## CuCeGe [P63/mmc], +1.6% (0001) biaxial strain, out-of-plane dimension fixed
PBEsol results
electronic density of states near the Fermi level (within about 0.2 eV): 2.643 states/eV per atom
near-E_F spin polarization: 79.44 %
maximum local spin moment: 0.715 μ_B
total energy per atom referenced to zero strain: 7.247 meV per atom
avg. in-plane stress (+ = tension): 3.448 GPa
expt.: unstrained CuCeGe (P63/mmc): ordered moment 1.11 μB (for Ce, 1.5 K, neutron powder diffraction)

## CdHgZn2S4 [P-42m]
r2SCAN results
formation energy: -0.74 eV atom⁻¹